Calculated properties

The (001) surface plane of SrZrSe3 in Pnma (top layer Se, then Sr, from the bulk band edges) was studied in HSE, where its valence band maximum below the vacuum level equals 5.02 eV.
Within r²SCAN, Ni hopping between interstitial positions in MgO in Fm-3m (rock-salt, q = +2, unpaired electrons: 2) is found to have a migration barrier in all three dimensions of 0.32 eV.
Within r2SCAN with HSE06 band edges, interstitial O in pyrochlore Y2Ge2O7 is found to have a double donor level (+2/+1) above Ev of 0.55 eV, a double donor level (+2/+1) below Ec of 4.64 eV, a donor level (+1/0) above Ev of 0.95 eV, a donor level (+1/0) below Ec of 4.24 eV, an acceptor level (0/-1) above Ev of 2.76 eV and an acceptor level (0/-1) below Ec of 2.43 eV.
Within r²SCAN, a neutral B vacancy in YRhB4 in Pbam (site 4h at 0.11 0.55 0.5, B-rich) is found to have an unrelaxed formation energy E_f of 1.54 eV and a variation of the total magnetic moment of 0.0 μ_B.
Interstitial Y in NaYRuH6 in F-43m (in the growth environment that most promotes this defect) was studied in r2SCAN with HSE06 band edges (remark: further charges may be stable), where its formation energy with the Fermi level at midgap equals -0.73 eV.
Within r²SCAN, the (0001) surface of BaZr(BO3)2 in R-3c (ending in half a plane of Ba over BO3, from the bulk band edges) is found to have an electron affinity χ of -0.46 eV.
Within r2SCAN with HSE06 band edges, interstitial Ca in Ca3BN3 in P4/mmm (in the growth environment that most promotes this defect) (remark: further charges may be stable) is found to have a formation energy with the Fermi level at midgap of 3.74 eV.
The (100) surface plane of EuPt2 in Fd-3m (top layer half a layer of Eu, then 2 Pt) was studied in r²SCAN, where its out-of-plane displacement of outer europium atoms (positive away from the slab centre) equals -0.08 Å.
Interstitial Te in Mg2HgTe3 in Cc was studied in r2SCAN+rVV10 with HSE06 band edges (remark: further charges may be stable), where its ZPL (e⁻ capture at q = +2) equals 1.66 eV, its Franck–Condon relaxation energy on electron trapping by the +2 charge state equals 0.66 eV, its peak emission energy Eem for electron capture at charge +2 (if radiative) equals 1.00 eV and its PL FWHM (300 K, electron capture, initial charge +2) equals 0.44 eV.
Within r2SCAN+rVV10, the (001) surface plane of PbVO3Cl in Pnma (top layer O, then PbO2, from the bulk band edges) is found to have a valence band maximum below the vacuum level of 7.70 eV.
Sr-site Li in SrCa2Te3 in Immm was studied in HSE (remark: further charges may be stable), where its acceptor level (0/-1) above Ev equals 0.05 eV and its acceptor level (0/-1) below Ec equals 2.28 eV.
Within HSE, a complex of O-site F and Ti-site Mg in rutile TiO2 (remark: sensitive to the host's soft mode) is found to have a pair binding energy (positive means attraction) for EF = Ev + Eg/2 of 0.24 eV, a pair binding energy (positive means attraction) for Fermi level at the host's own trapped electron's level of 0.06 eV and a pair binding energy (positive means attraction) for neutral defects of 2.81 eV.
InBr2Cl in C2 was studied in r2SCAN+rVV10, where its calculated monolayer energy gap equals 3.81 eV and its calculated smallest direct gap of the isolated layer equals 3.86 eV.
A random alloy of Nb3Si0.5Ga1.5 in P4/mbm was studied in r²SCAN, where its E_form equals -0.53 eV/atom.
Within r2SCAN with HSE06 band edges, Zn-site Al in wurtzstannite Cu2ZnGeS4 (remark: further charges may be stable) is found to have a transition level (+1/-1) above Ev of 1.54 eV and a transition level (+1/-1) below Ec of 0.23 eV.
Hg-site Li in HgCd3Se4 in P-43m was studied in HSE, where its donor level (+1/0) above Ev equals 0.01 eV, its donor level (+1/0) below Ec equals 1.06 eV, its acceptor level (0/-1) above Ev equals 0.05 eV and its acceptor level (0/-1) below Ec equals 1.02 eV.
Within r2SCAN+rVV10 with HSE06 band edges, P vacancy in orthorhombic SiP2 in Pbam (site 4g at 0.17 0.3 0) (remark: further charges may be stable) is found to have a donor level (+1/0) above Ev of 0.55 eV, a donor level (+1/0) below Ec of 1.33 eV, an acceptor level (0/-1) above Ev of 1.12 eV and an acceptor level (0/-1) below Ec of 0.75 eV.
Within HSE, the (11-20) surface plane of CuPt-ordered InGaAs2 in R3m (top layer InGaAs2, then InGaAs2, from the bulk band edges) is found to have an electron affinity χ of 4.59 eV.
Interstitial H in SrTeSe2 in Pm was studied in DD-RSH-CAM, where its donor level (+1/0) above Ev equals 0.97 eV and its donor level (+1/0) below Ec equals 0.00 eV.
The (110) surface plane of Eu2GeB2O8 in Pbcn (top layer O (out of GeO2), then GeO (out of GeO2) and BO) was studied in r²SCAN, where its sphere-integrated magnetic moment of the topmost europium atoms equals 6.01 μ_B.
The (001) surface plane of Y4HfN5 in I4 (top layer Y4HfN5, then Y4HfN5) was studied in r²SCAN, where its surface energy averaged over both terminations equals 1.18 J/m² and its average isotropic surface stress (positive = tensile) equals 2.4 N/m.
Within HSE, the (111) surface plane of Ca3ZnO4 in P4/mmm (top layer CaO, then CaO and ZnO, from the bulk band edges) is found to have a valence band maximum below the vacuum level of 4.77 eV.
Within r2SCAN+rVV10, the (001) surface plane of SbTeSe3 in P21/m (top layer half a layer of Se, then Te) is found to have an E_vac − EF of 4.61 eV.
Within r2SCAN+rVV10, CoMnTe2 in P-4m2 is found to have a size of the spin moment per cobalt atom with spin-orbit interaction included of 2.02 μ_B and a size of the spin moment per manganese atom with spin-orbit interaction included of 3.88 μ_B.
Within r²SCAN, spinel MnCr2S4 is found to have an atomic volume of 18.4 Å^3/atom. When it is measured, the volume is 18.45 Å³/atom (diffraction).
Within r²SCAN, a complex of Zr-site Sc and an O monovacancy in baddeleyite (ZrO2) (remark: at or just beyond a band edge in HSE06) is found to have a double acceptor level (-1/-2) above Ev of 4.35 eV.
Within r2SCAN with HSE06 band edges, RuGa2 in Fddd is found to have a p-type pinning level above the valence band edge of -1.04 eV and an n-type pinning energy below the conduction band minimum of 0.11 eV.
Interstitial O in ecandrewsite (ZnTiO3) was studied in HSE, where its ZPL (e⁻ capture at q = +1) equals 3.79 eV, its Franck–Condon relaxation energy on electron trapping by the +1 charge state equals 1.33 eV, its peak emission energy Eem for electron capture at charge +1 (if radiative) equals 2.46 eV and its PL FWHM (300 K, electron capture, initial charge +1) equals 0.81 eV.
The (001) surface plane of D022 TaAl3 in I4/mmm (top layer 2 Al, then TaAl) was studied in r²SCAN, where its E_vac − EF equals 4.26 eV. When TaAl3 (phase not stated) is measured, the work function is 3 eV (1500 K, approximate).
A complex of N-site C and N-site C in sinoite (Si2N2O) was studied in r²SCAN, where its transition level (+2/0) above Ev equals -0.18 eV, its acceptor level (0/-1) above Ev equals 1.82 eV and its double acceptor level (-1/-2) above Ev equals 3.11 eV.
The (001) surface plane of CaPtIn2 in Cmcm (top layer In, then CaPt) was studied in r²SCAN, where its E_vac − EF equals 4.11 eV.
Vanadium-site Mo in BaV2TeO8 in P21/c (Wyckoff 4e, x = 0.49, y = 0.16, z = 0.41) was studied in r2SCAN with HSE06 band edges, where its acceptor level (0/-1) above Ev equals 3.14 eV and its acceptor level (0/-1) below Ec equals 0.74 eV.